- Mo5B2Si (I4/mcm), at 7.5 GPa: DFT (r2SCAN) average DOS within approximately ±0.4 eV of the Fermi level 0.571 states/eV per atom
- Pb2TeS (P4/mmm, tetragonal): DFT (PBEsol) formation energy per atom -0.37 eV/atom
- TiZrBa2O6 (P4/mmm, tetragonal), shear strain of +3% between the [001] and [110] directions: MACE-MPA-0 (machine-learned potential) total energy per atom referenced to zero strain 3.638 meV/atom, σ_shear 2.744 GPa
- SnSi2Ge3 (I-4m2, tetragonal), ε_biax = -1.5% in the (001) plane: DFT (PBE) lowest ω_opt(Γ) (< 0 if imaginary) 61.42 cm⁻¹
- AlGaSb2 (P-4m2, tetragonal), under 4 GPa: DFT (PBE) computed direct band gap 0.731 eV
- matlockite-type BaFI (P4/nmm, tetragonal), uniaxially strained by -2.25% along [110], zero transverse strain: DFT (PBE) static relative permittivity 9.8 [measured: unstrained BaFI (P4/nmm): static permittivity = 8.8]
- PtNi3GeSi3 (Pm), +2.4% biaxial strain in the (010) plane: PET-OMat-S (machine-learned potential) volume per atom 13.5 A^3/atom
- CaKCO3F (P-6m2, hexagonal): DFT (PBE) static relative permittivity 8.8
- Pb4Se3Te (Imm2, orthorhombic): HSEsol computed direct band gap 1.293 eV
- Tl2CdGeTe4 (I-42m), +2% uniaxial strain along [001]: DFT (r2SCAN) computed direct band gap 0.758 eV
- Zn2SO (Cm, monoclinic): WC hole effective mass (harmonic mean over directions) 0.429 m_0
- CrCuS2 (R-3m, rhombohedral): DFT (PBEsol) electron effective mass 0.80 m_0
- Ir5Ru (C2/m, monoclinic), uniaxially strained by -3.6% along [001], zero transverse strain: optB88-vdW computed band-gap energy 0.00 eV
- Mg2H2GeO5 (Imm2, orthorhombic): MACE-MPA-0 (machine-learned potential) incompressibility 59 GPa
- purple plague (Al2Au) (Fm-3m, cubic): AM05+SOC average DOS within approximately ±0.2 eV of the Fermi level 0.298 states/eV per atom, average Fermi velocity 10.45 10⁵ m/s
- WMo3N4 (P-3m1): DFT (PBEsol) formation energy per atom -0.57 eV/atom